## KRh2As2 (space group I4/mmm)
r²SCAN results
volume: 21.4 Å^3/atom

## rhombohedral CeB2C (space group No. 166)
r²SCAN results
volume: 11.9 Å^3/atom
experiment: volume = 11.85 Å³/atom (diffraction)

## fergusonite SmNbO4
r²SCAN results
volume: 12.9 Å^3/atom

## tetragonal AgBiOSe (space group No. 129)
r²SCAN results
volume: 19.1 Å^3/atom

## orthorhombic RhAsS (space group No. 29)
r²SCAN results
volume: 16.3 Å^3/atom

## monoclinic CuTaO3 (space group No. 12)
r²SCAN results
volume: 13.7 Å^3/atom

## hexagonal Sc3AsTe3 (space group No. 176)
r²SCAN+rVV10 results
volume: 30.2 Å^3/atom

## TlCdBr3 (space group Pnma)
r²SCAN+rVV10 results
volume: 29.4 Å^3/atom
experiment: volume = 29.86 Å³/atom (diffraction)

## Cu2HgSiTe2Se2 (space group Fmm2)
r²SCAN+rVV10 results
volume: 24.9 Å^3/atom

## trigonal Ba3Nb2VO9 (space group No. 164)
r²SCAN+U results
volume: 13.7 Å^3/atom

## BaPb2BrF5 (space group P4/nmm)
r²SCAN results
volume: 19.2 Å^3/atom

## triclinic ZnIn2SeS3 (space group No. 1)
r²SCAN+rVV10 results
volume: 24.4 Å^3/atom

## orthorhombic In2MoSbO8 (space group No. 65)
r²SCAN+U results
volume: 12.2 Å^3/atom

## monoclinic InSb3S6 (space group No. 11)
r²SCAN+rVV10 results
volume: 27.7 Å^3/atom

## orthorhombic BaSn2S5 (space group No. 56)
r²SCAN+rVV10 results
volume: 25.3 Å^3/atom
experiment: volume = 25.21 Å³/atom (293 K, diffraction)

## L10 FePd
r²SCAN results
volume: 13.7 Å^3/atom

## rhombohedral LaScO3 (space group No. 167)
r²SCAN results
volume: 13.3 Å^3/atom
experiment: LaScO3 (Pnma): volume = 13.31 Å³/atom (diffraction)

## orthorhombic Nb7B6C3 (space group No. 65)
r²SCAN results
volume: 10.6 Å^3/atom
experiment: volume = 10.53 Å³/atom (diffraction)

## SrIn2As2 (space group P63/mmc)
r²SCAN+rVV10 results
volume: 28.1 Å^3/atom

## triclinic Sr4Zr4O11 (space group No. 1)
r²SCAN results
volume: 14.7 Å^3/atom

## monoclinic CaAlH5 (space group No. 14)
r²SCAN results
volume: 9.9 Å^3/atom
experiment: volume = 10.15 Å³/atom (diffraction)

## wurtz-stannite AgCd2GaSe4 (space group Pmn21)
r²SCAN+rVV10 results
volume: 26.4 Å^3/atom

## Ca3AlN3 (space group P21/c)
r²SCAN results
volume: 14.5 Å^3/atom

## CaPS4 (space group P-1)
r²SCAN+rVV10 results
volume: 24.9 Å^3/atom

## Dy2Tc2O7 (space group Fd-3m)
r²SCAN results
volume: 12.1 Å^3/atom

## LiBaP (space group P63/mmc)
r²SCAN+rVV10 results
volume: 25.4 Å^3/atom

## Y2Zr2O7 (space group Fd-3m)
r²SCAN results
volume: 13.1 Å^3/atom

## triclinic CuVF6 (space group No. 2)
r²SCAN results
volume: 12.1 Å^3/atom

## spinel Lu2MgS4
r²SCAN results
volume: 23.4 Å^3/atom
experiment: volume = 23.44 Å³/atom (diffraction)

## CsNdS2 (space group R-3m)
r²SCAN+rVV10 results
volume: 30.9 Å^3/atom

## monoclinic CaMg2Al2N4 (space group No. 8)
r²SCAN results
volume: 11.9 Å^3/atom

## tetragonal SrMn2Ge2 (space group No. 139)
r²SCAN results
volume: 20.2 Å^3/atom